Crystal & Symmetry & Case & Theory & Calculated band-gap energy [eV] & expt. \\
\hline
CuPt-ordered GaP$_{0.5}$As$_{0.5}$ & R3m & (11$\bar{2}$0) slab, 8.0 Å film & HSE06@PBE & 1.49 & bulk GaP0.5As0.5 (alloy, F-43m): band gap 2.05 eV \\
monoclinic ordered W$_{0.5}$Mo$_{0.5}$S$_2$ & C2/m & - & PBE0@PBE & 1.97 & W0.5Mo0.5S2 (alloy, P63/mmc): band gap 1.4 eV (photoluminescence at ambient conditions) \\
β-N$_4$Si$_3$ & - & (0001) slab, 4.4 Å film & revPBE+D3(BJ) & 1.34 & bulk N4Si3 (amorphous): band gap 5.0 eV (approximate value) \\
cubic CoSiV & F$\bar{4}$3m & (110) slab, 11.5 Å film & PBE & 0.00 & - \\
15R-SZn & R3m & (11$\bar{2}$0) slab, 3.8 Å film & HSE06+D4 & 4.10 & bulk SZn (phase not stated): band gap 3.8 eV (298 K) \\
hexagonal ordered In$_{0.5}$Ga$_{0.5}$S & P6$_3$mc & - & r2SCAN+D3(BJ) & 1.41 & - \\
trigonal Cd$_3$SeTe$_2$ & P3m1 & (11$\bar{2}$0) slab, 6.9 Å film & PBE & 1.42 & - \\
Ti2S3Te & P3m1 & - & rev-vdW-DF2 & 0.00 & - \\
cubic AcH$_2$ & Fm$\bar{3}$m & - & LDA+SOC & 0.00 & - \\
InGa4P5 & Cm & (010) surface, 3.9 Å film & optB88-vdW & 1.89 & - \\
Au3Cu & P4/mmm & - & PBEsol & 0.00 & Au3Cu (ordered L1_2, Pm-3m): band gap 0 eV (metallic, no gap) \\
tetragonal BaO$_4$SrTi & I4mm & - & HSE06 & 3.41 & - \\
rutile O$_2$Sn & - & (001) slab, 6.4 Å film & PBE0@PBE & 3.22 & bulk O2Sn (rutile, P42/mnm): band gap 3.5 eV \\
FeNi & - & (101) slab, about 10 Å thick ({111} on the underlying cubic axes), with Ru for the outermost Fe & r2SCAN & 0.00 & - \\
tetragonal O$_2$Zr & P4$_2$/nmc & - & PBE0@PBE & 6.79 & band gap 5.8 eV (tetragonal) \\
chalcopyrite AlCuTe$_2$ & - & - & PBE & 1.01 & band gap 2.06 eV \\